Computed values

## MnTiF6 (space group R-3)
MVS results
max. atomic spin moment m_s: 4.612 μB

## rhombohedral RbCrSe2 (space group No. 160)
r2SCAN+rVV10 results
max. atomic spin moment m_s: 3.108 μB

## tetragonal Na2MoF5 (space group No. 123)
DSH results
remark: not the ground state
max. atomic spin moment m_s: 2.652 μB

## tetragonal MnGa2Se4 (space group No. 82)
B3LYP results
max. atomic spin moment m_s: 4.522 μB
observed: ordered moment = 4.8 μB (for Mn, neutron powder diffraction at 4.2 and 3 K)

## Sc2V2O7 (space group C2/m)
r2SCAN meta-GGA results
max. atomic spin moment m_s: 0.834 μB

## K2CoF2Br2 (space group C2/m)
TASK results
max. atomic spin moment m_s: 2.719 μB

## trigonal BaIrPdO6 (space group No. 149), (0001) in-plane biaxial strain of -0.8%
HSE06 hybrid DFT results
max. atomic spin moment m_s: 1.324 μB
strain-induced change in total energy: 1.325 meV per atom
average in-plane stress (σ_xx + σ_yy)/2 (tensile > 0): -1.784 GPa

## trigonal BaRhAsO6 (space group No. 149), lattice fixed to that of BaRhSbO6
HISS results
max. atomic spin moment m_s: 1.123 μB

## trigonal CaMgVI6 (space group No. 149)
DFT-LDA results
max. atomic spin moment m_s: 2.629 μB

## hexagonal MoVTe4 (space group No. 187), -4.5% axial strain along [1-100] at fixed cross-section
r2SCAN+rVV10 results
max. atomic spin moment m_s: 1.187 μB
strain-induced change in total energy: 20.02 meV per atom
σ (uniaxial, tension positive): -5.721 GPa

## cubic Ba2RuInO6 (space group No. 225), (111) in-plane biaxial strain of +1.5%
PBEsol+SOC results
remark: not the ground state
max. atomic spin moment m_s: 1.865 μB
magnitude of the largest atomic orbital magnetic moment: 0.044 μB

## stannite Ag2CoSnS4, (100) in-plane biaxial strain of +0.8%
HISS results
max. atomic spin moment m_s: 2.648 μB
strain-induced change in total energy: 0.493 meV per atom
average in-plane stress (σ_xx + σ_yy)/2 (tensile > 0): 0.426 GPa

## monoclinic CaMnSe2O8 (space group No. 12)
r2SCAN meta-GGA results
max. atomic spin moment m_s: 4.343 μB

## rhombohedral Ba2OsBiO6 (space group No. 148), under 3 GPa
r2SCAN+SOC results
remark: not the ground state
max. atomic spin moment m_s: 2.040 μB
magnitude of the largest atomic orbital magnetic moment: 0.079 μB

## rhombohedral OsGaCl6 (space group No. 166)
r2SCAN+rVV10 results
remark: not the ground state
max. atomic spin moment m_s: 0.688 μB

## triclinic Ba2LaRuO6 (space group No. 2)
vdW-DF-C09 results
remark: not the ground state
max. atomic spin moment m_s: 1.863 μB
observed: ordered moment = 1.96 μB (powder, for Ru, neutron diffraction)

## cubic GdB6 (space group No. 221)
HSE06+SOC results
max. atomic spin moment m_s: 6.882 μB
magnitude of the largest atomic orbital magnetic moment: 0.006 μB
observed: ordered moment = 6.9 μB (for Gd, neutron diffraction)

## rhombohedral CsOsF6 (space group No. 166)
PBEsol+U results
max. atomic spin moment m_s: 2.167 μB

## PbMnF6 (space group R-3m)
PBEsol+SOC results
max. atomic spin moment m_s: 2.673 μB
magnitude of the largest atomic orbital magnetic moment: 0.023 μB

## VGaFe2 (space group P4/mmm), on the lattice of VGaRu2
DFT-LDA results
max. atomic spin moment m_s: 0.000 μB

## rhombohedral Na2InRhCl6 (space group No. 146), lattice fixed to that of Na2LiRhCl6
DFT (PBEsol) results
max. atomic spin moment m_s: 1.522 μB

## rhombohedral MgMnC2O6 (space group No. 148)
DFT-LDA results
max. atomic spin moment m_s: 4.818 μB

## VZnBr4 (space group C2/m), on the lattice of VCdBr4
HSE06+D3(BJ) results
max. atomic spin moment m_s: 2.721 μB

## Pr2Sn2O5S2 (space group I4/mmm)
HISS results
max. atomic spin moment m_s: 1.938 μB

## GdSc3In2N6 (space group P3m1)
PBEsol+SOC results
max. atomic spin moment m_s: 6.722 μB
magnitude of the largest atomic orbital magnetic moment: 0.016 μB

## tetragonal VGeO4 (space group No. 82), -3% axial strain in the [001] direction
HSE06 hybrid DFT results
max. atomic spin moment m_s: 0.798 μB

## trigonal ZrVBr6 (space group No. 162), under 4.5 GPa
vdW-DF2 results
max. atomic spin moment m_s: 2.358 μB

## orthorhombic TiV2O4 (space group No. 74)
r2SCAN meta-GGA results
max. atomic spin moment m_s: 2.182 μB

## NaMoTl2F6 (space group Fm-3m), +2% biaxial strain in the (111) plane, other dimensions held
r2SCAN meta-GGA results
max. atomic spin moment m_s: 1.980 μB
strain-induced change in total energy: 4.110 meV per atom
average in-plane stress (σ_xx + σ_yy)/2 (tensile > 0): 1.953 GPa

## Cu2MnGeSe4 (space group I-42m)
HSE06 hybrid DFT results
max. atomic spin moment m_s: 4.554 μB

## monoclinic Rb2V2Br3Cl3 (space group No. 6)
HSE03 results
remark: not the ground state
max. atomic spin moment m_s: 2.636 μB

## orthorhombic Fe2Zn2OSe3 (space group No. 21)
HSE06 hybrid DFT results
max. atomic spin moment m_s: 3.528 μB